Simulation summary

Compound; Symmetry; System; experiment; Functional; Remark; Result
amorphous SiO2 with 4.1 OH per 100 Å² of surface; -; "reaction O-H* + Hf(MeCp)2Me(OMe) → O-Hf(MeCp)2Me* + MeOH (Hf(MeCp)2Me(OMe) = methoxo(methyl)bis(methylcyclopentadienyl)hafnium) at a full inhibitor layer of (dimethylamino)trimethylsilane (bound by SiMe3(NMe2) + H* → SiC3H9* + C2H7N; 2.8 per nm²), less one molecule per cell,, 1.45 nm² supercell, gas pressure 10 Pa"; -; transition-state theory on r2SCAN+rVV10; "not checked against measurements; an unconfirmed saddle; one patch of a glass that a learned potential made; the slab has a lower form; with estimated vibrations"; "Arrhenius activation energy of the reaction from the adsorbed state (250 °C) 0.69 eV; log10 of the prefactor of the reaction from the adsorbed state in s⁻¹ (250 °C) 10.8; log10 of the rate constant of the reaction from the adsorbed state in s⁻¹ (250 °C) 4.2; log10 of the reverse rate constant in s⁻¹ (250 °C) 11.8; log10 of the reaction probability per collision (250 °C) -7.0"
reaction MoH2Cp2(g) + 6 O3(g) → Mo(s) + 8 CO2(g) + 2 CO(g) + 6 H2(g); -; -; -; optB88-vdW//rev-vdW-DF2; this method missed its lab check, putting depositions too far uphill; "electronic reaction energy -42.65 eV; reaction free energy with each gas at 1 bar (200 °C) -49.04 eV; reaction free energy with each gas at 1 bar (300 °C) -50.22 eV; reaction free energy with each gas at 1 bar (400 °C) -51.41 eV"
amorphous oxide with a metal composition of In:Ga:Zn = 1:2:1; -; "O atom (bonded to 3 In and 1 Ga; 3.33 Å from the defect) at interstitial H (charge -1; as a hydroxyl; nearest metals In at 2.6 Å, Ga at 2.6 Å, In at 2.6 Å, Ga at 2.9 Å and Ga at 3.3 Å)"; -; HSE06 on r2SCAN geometries; "such values missed their lab check; a learned potential made the glass; metals trap two of the electrons, and in HSE06 such forms are almost never as stable as charge +1; includes a lasting rearrangement of the glass"; quadrupole coupling C_Q of ¹⁷O 4.03 MHz
amorphous oxide with a metal composition of In:Ga:Zn = 3:1:2; -; "O atom (bonded to 2 In, 1 Ga and 1 Zn; 3.38 Å from the defect) at interstitial H (charge -1; as H on metal; nearest metals Ga at 1.8 Å, In at 1.8 Å, Zn at 2.9 Å, In at 3.0 Å and In at 3.3 Å)"; -; DFT-r2SCAN; "such values missed their lab check; a learned potential made the glass; usually not the lowest form at this charge"; "quadrupole coupling C_Q of ¹⁷O 3.20 MHz; field-gradient asymmetry η 0.71"
clean (110)-oriented RuAl surface; -; intact adsorbed aniline, surface coverage 1.00 nm⁻²; -; r2SCAN on r2SCAN+rVV10 geometries; -; work function with the adsorbate 3.54 eV
HfO2/GaAs(110); -; "O atom (bonded to 1 Ga at 1.82 Å and 1 Hf at 1.89 Å with an angle of 149°; at the interface) in a stack"; -; PBEsol ΔSCF on HSE06 geometries; "atoms' shifts narrowly missed their lab check; one small model of the interface"; "core-level O 1s binding-energy shift (relative to the mean line inside the amorphous HfO2) -1.34 eV; initial-state part of the O 1s shift (relative to the mean line inside the amorphous HfO2) -1.00 eV; final-state (screening) part of the O 1s shift (relative to the mean line inside the amorphous HfO2) -0.34 eV"
corundum (aluminium oxide); -; missing Al atom neighboring Cl replacing O (VAl–ClO), charge -1, spin 1/2, about C1 symmetry, nucleus: Al with 6 O at 1.85 to 1.97 Å, 4.0 Å from the atom with the most spin; -; DD-PBE0 on HSE06 geometries; the isotropic part lacks core polarization; "isotropic ²⁷Al hyperfine coupling a 4.48 MHz; axial ²⁷Al hyperfine coupling b (A∥ = a + 2b) 1.47 MHz"
cubic diamond (C); -; Mn on C's site; -; DFT-r2SCAN; -; "unpaired electrons (charge +1) 2; unpaired electrons (charge 0) 1; unpaired electrons (charge -1) 0.0; local moment on the Mn atom (charge +1, in its PAW sphere) 2.02 μB; local moment on the Mn atom (charge 0, in its PAW sphere) 1.01 μB"
individual manganese adatom on the surface of monolayer 1T-HfS2; -; -; -; transition-state theory on HSE06//r2SCAN+rVV10 with r2SCAN+rVV10's prefactor; "the same calculation in r2SCAN+rVV10 missed its lab check on barriers; the program warned about an electronic state; may depend on the cell and k-mesh"; "rate per path of hopping in the easiest direction (25 °C) 8200 s⁻¹; rate per path of hopping in the easiest direction (100 °C) 460000 s⁻¹; rate per path of hopping in the easiest direction (250 °C) 4.6e+07 s⁻¹; rate per path of hopping in the easiest direction (400 °C) 5.8e+08 s⁻¹"
electron-impact ion-pair formation from gas-phase NbOF3 giving NbF3⁺ and O⁻; -; -; -; ωB97M-V//ωB97X-D3(BJ); "not checked against measurements; unsure, as CCSD(T) disagrees"; thermochemical threshold energy at 0 K 14.45 eV
ruthenium metal; P63/mmc, #194; interstitial O (O_i) diffusion; -; PBEsol on rescaled r2SCAN geometries; "the same calculation in r2SCAN missed its lab check on diffusivities; reaching this path from the most stable site may cost more"; "migration barrier for diffusion along [001] (without zero-point energy) 1.07 eV; migration barrier for diffusion along [001] (with zero-point energy from r2SCAN) 1.04 eV"
charge-compensated Y/Gd co-doped polar orthorhombic HfO2 (Pca2_1) with Y on 3.12% and Gd on 3.12% of cation sites and vacancies on 1.56% of O sites; -; σ = 0, Hf30YGdO63 SQS (one configuration), homogeneous P reversal through Pbcm, O anions traversing the metal planes; -; HSE06 on r2SCAN+rVV10 geometries; 4f levels left out; calculated band gap (at the transition state) 4.83 eV
a shorted capacitor of polar (Pca21) Hf0.5Zr0.5O2 (111) between V-ended VN(111) electrodes; -; 6 cation planes thick, ordered alloy, rock-salt VN strained to fit the film, abrupt single-domain model, polarization counted from cubic fluorite; -; PBEsol on r2SCAN+rVV10 geometries; "not checked against measurements; the electrode is strained by up to 6.9%; an electrode reconstructed"; out-of-plane electric field in the film (negative if it opposes the polarization) -0.6 MV/cm
(0001) face of wurtzite-structure ZnO after hydroxylation, carrying 5.6 OH bridges per nm²; -; "Zn atom (in C2H5Zn; bonded to C, and to 2 O of the surface) of the adsorbed product of the step O-H* + ZnEt2 → O-ZnEt* + C2H6, surface coverage 0.92 nm⁻²"; -; r2SCAN ΔSCF on r2SCAN+rVV10 geometries; "its lab check passed, but had no case like this; the slab has an unscreened polarization field; the slab's own field lowers the top's lines by roughly 0.2 eV against the substrate's; the product may have lower forms"; "core-level Zn 2p3/2 binding-energy shift (relative to the substrate's own line) 0.73 eV; initial-state part of the Zn 2p3/2 shift (relative to the substrate's own line) 0.92 eV"
a 4-atom Zn cluster on bare AlN(10-10); -; lowest form found, unreacted with the surface; -; DFT-PBEsol; the same calculation in r2SCAN+rVV10 missed its lab check; "binding energy per atom against isolated adatoms (positive if bound) 0.11 eV; energy to detach one atom as an isolated adatom 0.27 eV; energy per atom relative to the bulk metal 0.51 eV; binding energy per atom against free atoms (positive if bound) 1.07 eV; energy to split into adsorbed clusters of 2 and 2 atoms 0.41 eV"
single gas-phase pair of neutral Sc and Ba atoms; -; lowest-energy electronic solution found, vs. two non-interacting atoms; -; scalar-relativistic PBE0; not checked against measurements; "interaction energy (0.25 Å apart) 11686.5 eV; interaction energy (0.3 Å apart) 7510.4 eV; interaction energy (0.35 Å apart) 5075.8 eV; interaction energy (0.4 Å apart) 3579.1 eV; interaction energy (0.45 Å apart) 2612.8 eV; interaction energy (0.5 Å apart) 1926.3 eV"
Co; P63/mmc; free-standing 1.78 nm thick (0001) film, 9 atomic layers, 300 K, current along [11-20]; -; RPBE on rescaled PBEsol geometries; not checked against measurements; "ballistic conductance per width (Fermi level shifted by -0.2 eV) 24.8 G₀/nm; ballistic conductance per width (Fermi level shifted by -0.1 eV) 25.6 G₀/nm; ballistic conductance per width (Fermi level shifted by +0.1 eV) 26.5 G₀/nm; ballistic conductance per width (Fermi level shifted by +0.2 eV) 27.7 G₀/nm"
amorphous oxide with a metal composition of In:Ga:Zn = 1:3:2; -; "O atom (neighbours Ga at 1.86 Å (which has 4 O), Ga at 1.88 Å (4 O), Ga at 2.20 Å (4 O); 2.91 Å from the defect) at an O vacancy holding one H (charge +1; as H on metal; the missing O was bonded to 1 In, 1 Ga and 1 Zn; nearest metals Zn at 1.7 Å, Ga at 2.0 Å, In at 2.6 Å, Ga at 3.1 Å and Ga at 3.2 Å)"; -; DFT-r2SCAN; "not checked against measurements; a learned potential made the glass; without the cell's charged background, about 0.2 eV higher per unit of positive charge; with the core hole its sign may differ"; "initial-state O 1s binding-energy shift (relative to its element's mean in the defect-free film) 0.15 eV; initial-state O 1s binding-energy shift (relative to the same atom without the defect) 0.57 eV"
cubic Y2O3; Ia-3; vacancy of O next to a vacancy of O, charge +1, spin 1/2, about C2 symmetry, nucleus: O with 4 Y at 2.25 to 2.36 Å, 4.72 Å from the atom with the most spin, mean of 2 alike; -; DFT-HSE06; -; "isotropic ¹⁷O hyperfine coupling a -4.26 MHz; axial ¹⁷O hyperfine coupling b (A∥ = a + 2b) -1.09 MHz; quadrupole coupling eQVzz/h of ¹⁷O 0.53 MHz; field-gradient asymmetry η 0.75; net spin on the atom (in its Voronoi cell) 0.019 electrons; net p spin on the atom (in its PAW sphere) 0.003 electrons"
the midpoint of the slip by 1/6[11-2] on (111) in a random fcc Cu0.75Pt0.25 alloy; -; without segregation; -; PBEsol on r2SCAN geometries; not checked against measurements; generalized stacking fault energy 193 mJ/m²
HfZrO4; Pc; Au on Hf's site, polar orthorhombic phase, Hf and Zr in alternate (001) planes, charge -1, atom: Au with 4 O at 2.00 to 2.08 Å, part of the defect; -; HSE06 ΔSCF on r2SCAN geometries; "such values missed their lab check, which had only other elements; the frozen core may make Au's shifts too large"; core-level Au 4f binding-energy shift (relative to Au on Hf's site at charge -3) 2.79 eV
amorphous-phase InGaZnO4; -; "In atom (bonded to 5 O; to 6 O without the defect; 2.56 Å from the defect) at an O vacancy holding one H (charge -1; as H on metal; the missing O was bonded to 3 In and 1 Ga; nearest metals In at 2.1 Å, In at 2.3 Å, Ga at 2.4 Å, In at 2.6 Å and Ga at 3.7 Å)"; -; DFT-r2SCAN; "not checked against measurements; a learned potential made the glass; metals trap two of the electrons, and in HSE06 such forms are almost never as stable as charge +1; without the cell's charged background, about 0.2 eV higher per unit of positive charge; with the core hole its sign may differ"; "initial-state In 1s binding-energy shift (relative to its element's mean in the defect-free film) 0.19 eV; initial-state In 1s binding-energy shift (relative to the same atom without the defect) -0.17 eV"
monoclinic hafnium dioxide; P21/c, #14; N in an interstitial position neighboring Si replacing Hf (N_i–Si_Hf), charge +3, atom: Si with 4 O at 1.70 to 1.78 Å and 1 N at 1.87 Å, part of the defect; -; DFT-r2SCAN; -; Bader charge of Si (ground state) 3.16 e
*SiI2 → *SiI + *I on C54-TiSi2(111) (Si-terminated); -; -; -; rev-vdW-DF2; not checked against measurements; reaction energy (each species adsorbed separately) -0.15 eV
amorphous oxide with a metal composition of In:Ga:Zn = 4:2:3; -; "O atom (neighbours Ga at 1.85 Å (which has 4 O), Zn at 1.99 Å (4 O), In at 2.20 Å (5 O), In at 2.54 Å (4 O); 3.18 Å from the defect) at an O vacancy (charge +1; the missing O was bonded to 2 In and 2 Zn; nearest metals In at 1.9 Å, Zn at 2.2 Å, In at 2.3 Å, Zn at 2.6 Å and In at 3.4 Å)"; -; DFT-r2SCAN; "not checked against measurements; a learned potential made the glass; this form is never the stable one in HSE06"; "isotropic ¹⁷O hyperfine coupling -89.0 MHz; principal ¹⁷O hyperfine value (smallest in size) -74.0 MHz; principal ¹⁷O hyperfine value (middle in size) -75.0 MHz; principal ¹⁷O hyperfine value (largest in size) -118 MHz"
O vacancy close to the SiO2/GaN interface for the two polar orientations of GaN; -; 4.1 Å from the N-face GaN (000-1) interface (interface 2) into the amorphous SiO2, bonded to 2 Si; -; DFT-HSE06; "one site in one model; this method missed its lab check"; isotropic Si-29 hyperfine coupling of the atom with the most spin (charge state +1) -292.3 MHz
amorphous In-Ga-Zn oxide (In:Ga:Zn = 2:3:1); -; O atom (of those within 4 Å) whose 1s level changes most at an O vacancy (charge 0); -; r2SCAN ΔSCF; "not checked against measurements; a learned potential made the glass; some sites may ionize in a larger cell"; "core-level O 1s binding-energy shift (relative to its element's mean in the defect-free film, mean over 7 sites) -0.21 eV; core-level O 1s binding-energy shift (relative to its element's mean in the defect-free film, lowest of 7 sites) -0.63 eV; core-level O 1s binding-energy shift (relative to its element's mean in the defect-free film, highest of 7 sites) 0.40 eV; scatter (1σ) of the core-level O 1s binding-energy shift (over 7 sites) 0.38 eV"
LiPd; P-6m2, #187; -; a = 2.767, c = 4.149 Å (diffraction); RPBE; -; "lattice constant a 2.8313 Å; lattice constant c 4.2143 Å"
4H-SiC; P63mc; B on Si's site next to a vacancy of C, 4H polytype, charge +1, on the C site with 4 Si at 1.88 to 1.90 Å and the Si site with 4 C at 1.89 to 1.90 Å, atom: Si with 3 C at 1.86 to 1.87 Å, 1.9 Å from the defect; -; PBEsol ΔSCF on r2SCAN geometries; "such values missed their lab check; the frozen core may make Si's shifts 10 to 20% too large"; "core-level Si 2p binding-energy shift (relative to the same site in the perfect crystal) 0.49 eV; core-level Si 2p binding-energy shift (relative to the mean over Si's sites in the perfect crystal) 0.47 eV"
diffusion of the interstitial N along the (211) twin boundary in θ-CuAl2; -; -; -; DFT-PBEsol; not checked against measurements; segregation energy from the same defect in bulk CuAl2 (negative if bound) -0.24 eV
the reaction Hf(NH2)Cl2* → Hf(NH2)Cl* + Cl* on Hf/N-terminated HfN(100); -; -; -; harmonic transition-state theory on optB88-vdW//rev-vdW-DF2; the same calculation in rev-vdW-DF2 missed its lab check on barriers; "log10 of the forward rate constant in s⁻¹ (200 °C) 9.7; log10 of the forward rate constant in s⁻¹ (300 °C) 10.2; log10 of the forward rate constant in s⁻¹ (400 °C) 10.6"
magnesia; -; H in an interstitial position neighboring Li replacing Mg (H_i–Li_Mg), most stable configuration of each charge state; -; DFT-HSE06; not checked against measurements; "lowest principal value of the elastic dipole (positive if it expands the crystal) (charge 0) -0.9 eV; middle principal value of the elastic dipole (positive if it expands the crystal) (charge 0) 1.6 eV; highest principal value of the elastic dipole (positive if it expands the crystal) (charge 0) 5.7 eV"